silicon monoselenide (Pnma) was studied in hybrid DFT (HSE06), where its computed band gap equals 0.00 eV. Within hybrid DFT (HSE06), wurtz-stannite Cu2MgSiS4 is found to have a computed band gap of 3.06 eV. Measurements on Cu2MgSiS4 (Pmn21) find a band gap of 3.2 eV (orthorhombic). Sc2 Se2 Te1 (Immm) was studied in G0W0 with spin-orbit coupling, where its computed band gap equals 1.73 eV. CaAl2O4 (P6322) was studied in DD-RSH-CAM, where its computed band gap equals 7.06 eV. Pt5ZnGa2 (Cmmm) was studied in DFT (r2SCAN), where its computed band gap equals 0.00 eV. Ag2CdSiTe3Se (Cm) was studied in DFT (r2SCAN), where its computed band gap equals 0.64 eV. Within hybrid DFT (HSE06), Sr4FePtO8 (Cmmm) is found to have a computed band gap of 0.93 eV. Within hybrid DFT (HSE06), stannite-type CuZn2GaSe4 is found to have a computed band gap of 1.76 eV. Within DFT (PBEsol), V2Ru3In (P4/mmm) is found to have a computed band gap of 0.00 eV. Mg3 N1 P1 (Pm-3m) was studied in r2SCAN+rVV10, where its computed band gap equals 2.17 eV. Within r2SCAN+U, Zn2V4O9 (zinc vanadium oxide) (P-1) is found to have a computed band gap of 0.16 eV. Within hybrid DFT (HSE06), C4H2O3Cl2 (P-1) is found to have a computed band gap of 4.65 eV. KInSe2 (potassium indium selenide) (I4/mcm) was studied in DFT (r2SCAN), where its computed band gap equals 2.23 eV. In the lab, KInSe2 (C2/c) shows an optical gap of 2.71 eV (at an unstated temperature, from a Tauc plot of absorption, on a film). Ag2 Si1 Te4 Zn1 (I-4) was studied in hybrid DFT (HSE06), where its computed band gap equals 1.56 eV. Mn2SiS4 olivine was studied in hybrid DFT (HSE06), where its computed band gap equals 2.52 eV. zircon-type yttrium phosphate was studied in evGW0, where its computed band gap equals 9.61 eV. Measurements on it find a band gap of 8.1 eV.